r²SCAN run on LiO (dilithium peroxide) (P4_2/mnm, #136), under uniaxial strain of -0.8% in the [100] direction finished: lowest ω_opt(Γ) (< 0 if imaginary) = 123.9 cm^-1
HSE06 run on AgCuTlInS4 (I-4, #82) finished: theoretical smallest valence-to-conduction band gap at the same k-point = 0.611 eV, direction-averaged hole mass m_h (harmonic mean) = 0.270 m_e
GGA-PBEsol run on La2MnO2 (I4/mmm) (remark: not the ground state) finished: volume per atom = 21.8 Å^3/atom
GGA-PBEsol run on SnCd3Te4 (I-42m) (remark: without LO-TO splitting) finished: top zone-centre optical mode = 145 cm^-1
MACE-MPA-0 (machine-learned potential) run on Ni5Al3 (Im-3m, #229) finished: volume per atom = 11.6 Å^3/atom
MACE-MPA-0 (machine-learned potential) run on Nb6Ga2C (P4/mmm, #123) (remark: without LO-TO splitting) finished: top zone-centre optical mode = 472 cm^-1
PET-OMAD-S (machine-learned potential) run on Cu2ZnSnS4 (copper zinc tin sulphide) (I-4, #82), (001) in-plane biaxial strain of +1.2% finished: lowest ω_opt(Γ) (< 0 if imaginary) = 73.96 cm^-1
DD-r2SCANH run on CsRb2Ir3Se6 (Cm, #8) finished: theoretical bandgap = 2.02 eV
r²SCAN run on KIrS2 (P6_3/mmc, #194) finished: direction-averaged hole mass m_h (harmonic mean) = 0.966 m_e
HSE06 run on MnCo2 (Fd-3m) finished: volume per atom = 12.9 Å^3/atom
GGA-PBEsol run on SrCuF4 (I4/mcm, #140) finished: heat of formation = -2.73 eV atom⁻¹
N12 run on HgPbS2 (P-4m2, #115), under 0.5 GPa finished: volume per atom = 29.8 Å^3/atom
HSE06 run on Y2ZrIr3 (P-3m1, #164) finished: heat of formation = -0.90 eV atom⁻¹
HSE06 run on schiavinatoite (BNbO4) finished: theoretical bandgap = 4.27 eV
GGA-PBEsol run on BeMn3Se4 (R3m) (remark: not the ground state) finished: heat of formation = -0.27 eV atom⁻¹
r²SCAN run on Zr2Ru (P-3m1) finished: lowest ω_opt(Γ) (< 0 if imaginary) = 98.58 cm^-1
HSE06 run on La3FeBi (R3m), -1% biaxial strain in the (0001) plane finished: average DOS within approximately ±0.2 eV of the Fermi level = 0.687 states/eV per atom, strain energy per atom = 2.004 meV per atom, mean in-plane stress (negative in compression) = -1.155 GPa
PET-OMat-S (machine-learned potential) run on Ti4AuC2Sb (P-6m2, #187) finished: volume per atom = 14.6 Å^3/atom
GGA-PBEsol run on BeMgGeTe4 (I-4, #82) (remark: doubtful) finished: total (electronic + ionic) dielectric constant = 13.0
r²SCAN run on SrRuO3 (I4/mcm), +2% uniaxial strain along [001] finished: average DOS within approximately ±0.2 eV of the Fermi level = 0.260 states/eV per atom, DOS spin polarization near E_F = -83.58 %, maximum local spin moment = 1.255 μB, strain energy per atom = 3.651 meV per atom, uniaxial stress (+ tensile, − compressive) = 4.644 GPa [measured: unstrained SrRuO3 (Pnma): ordered moment 1.4 μB (for Ru, neutron powder diffraction)]
r2SCAN+SOC run on TiZn2 (P-3m1, #164) finished: average DOS within approximately ±0.2 eV of the Fermi level = 0.558 states/eV per atom
rVV10 run on InGa2Te2Se (Cm), +3% biaxial strain in the (001) plane finished: volume per atom = 33.0 Å^3/atom
HSE06 run on LaPd2GeSi (I4mm, #107) finished: lowest ω_opt(Γ) (< 0 if imaginary) = 80.29 cm^-1
PBEsol+SOC run on NaBaAgVSe4 (I-4, #82) finished: average DOS within approximately ±0.2 eV of the Fermi level = 0.454 states/eV per atom, maximum local spin moment = 1.074 μB, largest single-atom μ_orb (magnitude) = 0.017 μB